| crystal | space group | system | functional | remark | result | experiment |
|---|---|---|---|---|---|---|
| Hf₃Zr₃PdSb₂ | P6̄2m | - | PET-OMAD-S (machine-learned potential) | without LO-TO splitting | maximum zone-center phonon frequency (no LO-TO splitting) 196 cm^-1 | - |
| CsHSe | P2₁/m | - | AFQMC | - | atomization energy per atom 2.772 eV atom⁻¹ | - |
| Sn₃SeTe₂ | P3̄m1 | P3̄m1 chemical order, 33% hetero-pairs | PBEsol | - | mean atomic volume 29.2 Å^3/atom | - |
| InGaF₆ | R3̄ | - | SevenNet-l3i5 (machine-learned potential) | - | incompressibility 28 GPa | - |
| Co2PdPtFe8 | C2/m | - | EAM (force field) | without LO-TO splitting | maximum zone-center phonon frequency (no LO-TO splitting) 322 cm^-1 | - |
| Nb₅Ir₄Pd | P4/mmm | - | MACE-MPA-0 (machine-learned potential) | - | heat of formation -0.48 eV atom⁻¹ | - |
| V2CrSi6 | C222 | +1% biaxial strain in the (100) plane | PET-OMat-S (machine-learned potential) | - | energy difference ΔE with respect to the unstrained lattice 3.180 meV atom⁻¹; average in-plane stress (σxx + σyy)/2 (tensile > 0) 4.060 GPa | - |
| MoCu₅ | P6̄2m | - | r²SCAN | - | heat of formation 0.24 eV atom⁻¹ | - |
| cadmium telluride (CdTe) | R3m | - | r²SCAN | - | mean atomic volume 35.3 Å^3/atom | CdTe (F-43m): volume = 34.01 Å³/atom (diffraction) |
| AgRhGeS₄ | Imma | - | SCAN | doubtful: it includes the strain energy of another functional's geometry | heat of formation -0.51 eV atom⁻¹ | - |
| Ru₆CoCu | Pm3̄ | - | PBEsol+DMFT | - | calculated band gap 0.00 eV | - |
| Fe₉Ge | C2/m | uniaxial [001] strain of +2.4% | PBEsol | - | net spin moment 2.02 μ_B/atom | - |
| C₆H₈N₂O₂ | P2₁/c | - | DD-RSH-CAM | - | calculated Eg^dir 4.882 eV | - |
| HfMgTi₂As₂ | I4mm | - | r²SCAN | - | calculated band gap 0.00 eV | - |
| TiSn₂Te₆ | R3̄ | R3 chemical order, 67% hetero-pairs | PET-OMat-S (machine-learned potential) | doubtful: it includes the strain energy of another functional's geometry | heat of formation -0.29 eV atom⁻¹ | - |
| CdBiAsO₅ | P1̄ | +3% (001) biaxial strain | SG4 | - | calculated Eg^dir 3.246 eV | - |
| LaSc₃Co₄Ge₂Si₂ | I4mm | - | v2-sregTM | - | density of states within about 0.4 eV of the Fermi energy 0.726 states/eV per atom | - |
| Cu₂GaAlO₄ | P3̄m1 | under biaxial strain of +1.6% in the (0001) plane, other dimensions fixed | optB88-vdW | doubtful | direction-averaged hole mass mh (harmonic mean) 4.120 mₑ | - |
| TiRuNi₂Ge₂ | P4mm | - | PBEsol | - | mass per unit volume 8.621 g/cm³; average distance from each atom to its closest neighbor 2.395 angstrom; lattice parameter a 3.544 angstrom; cell length c 6.310 angstrom; ⟨dNN⟩ (Ru site, 9-fold coordination) 2.733 angstrom | - |
| Rh4CoSi2 | R-3m | spins parallel | optB86b-vdW | - | highest spin magnetic moment among all atomic sites 1.608 μB | - |
| La₂NBr₂ | P3̄m1 | - | SG4 | doubtful: it includes the strain energy of another functional's geometry | heat of formation -1.73 eV atom⁻¹ | - |
| Mg6FeS6O2 | I4/mmm | - | PBEsol | - | highest spin magnetic moment among all atomic sites 1.708 μB | - |
| ScTiNb₂Si₂ | Ima2 | - | HSE06 | - | density of states within about 0.4 eV of the Fermi energy 0.514 states/eV per atom | - |
| CaBi₂O₆ | P3̄1m | +0.5% (101̄0) biaxial strain | r²SCAN | - | calculated Eg^dir 1.756 eV | - |